Simulation summary

According to MACE-MPA-0 (machine-learned potential), TaVCN [P6$_3$mc, #186] has an energy of formation of -0.76 eV/atom.

At the HSE06 hybrid DFT level, VMoSi$_2$ [Pmm2, #25] (cell parameters taken from TiMoSi$_2$) shows a density of states within about 0.2 eV of the Fermi level of 0.540 states/eV per atom and a mean Fermi velocity of 5.179 10⁵ m/s.

According to mBEEF, Ni$_2$CuAl [I4/mmm, #139] (+1% biaxial (001) strain at constant perpendicular cell length) has a density of states within about 0.2 eV of the Fermi level of 0.306 states/eV per atom, a mean Fermi velocity of 7.093 10⁵ m/s, an energy relative to the unstrained cell of 2.786 meV/atom and a mean in-plane stress, positive in tension of 3.706 GPa.

According to r2SCAN0, Cd$_3$ZnSe$_3$Te [Cm, #8] (at 1.5 gigapascals) has a volume of 27.7 Å³/atom.

At the MACE-MPA-0 (machine-learned potential) level, Ga2Ge2O7 [Fd-3m] shows a volume of 9.9 Å³/atom.

At the r2SCAN meta-GGA level, Na$_2$In$_3$Br$_5$ [C2/m, #12] shows a static permittivity of 22.6.

At the HSE06 hybrid DFT level, Zr2InN [P63/mmc] (+1.5% biaxial strain in the (0001) plane, other dimensions held) shows a density of states within about 0.2 eV of the Fermi level of 0.346 states/eV per atom, an energy relative to the unstrained cell of 7.623 meV/atom and a mean in-plane stress, positive in tension of 4.711 GPa.

At the HSE06 hybrid DFT level, RuWO$_4$ [I4$_1$md, #109] shows a calculated band gap of 0.98 eV.

At the HSE06 hybrid DFT level, Ruddlesden-Popper Ba2ZrO4 [I4/mmm] (-3% biaxial strain in the (001) plane) (remark: without LO-TO splitting) shows a top optical phonon of 614 cm-1.

At the HSE06 hybrid DFT level, W$_2$CuGa [Pmmm, #47] shows a lowest optical phonon at the zone centre (negative if imaginary) of -54.67 cm⁻¹.

At the DFT-LDA level, Mn5Sn [Cmmm] (on the lattice of Mn5Ge) shows a calculated band gap of 0.00 eV.

According to r2SCAN meta-GGA, bismuth tetroxide [C2/c, #15] (-2.4% axial strain in the [100] direction) has a lattice constant a of 12.12 Å, a lattice constant b of 5.204 Å, a lattice constant c of 5.630 Å, a density of 9.451 g/cm³, a mean distance to the nearest neighbour of 2.101 Å and a shortest distance from Bi to its first shell of neighbours of 2.061 Å. Experimentally, BiO2 (C2/c) has a = 12.367, b = 5.118, c = 5.567 Å (powder diffraction, on the paper's own axes).

According to DFT (PBEsol), Cd2GeSe4 [I-42m] (+1.6% biaxial strain in the (001) plane) (remark: without LO-TO splitting) has a top optical phonon of 278 cm-1.

According to r2SCAN meta-GGA, MnCo$_3$ [R$\bar{3}$m, #166] has a density of states within about 0.2 eV of the Fermi level of 0.595 states/eV per atom, a mean Fermi velocity of 3.853 10⁵ m/s, a spin polarisation near the Fermi level of -50.81 % and a largest spin moment on one atom of 3.551 μB. As measured, Co0.75Mn0.25 (alloy, Fm-3m) has an ordered moment of 0.6 μB (for Co, average moment).

At the DFT (PBEsol) level, CsCl-type ruthenium monoaluminide shows a bulk modulus of 221 GPa. Measurements on RuAl (Pm-3m) find a bulk modulus of 208 GPa.

According to LDA (VWN), TaCu$_3$ [Fm$\bar{3}$m, #225] has a density of states within about 0.2 eV of the Fermi level of 0.361 states/eV per atom and a mean Fermi velocity of 4.573 10⁵ m/s.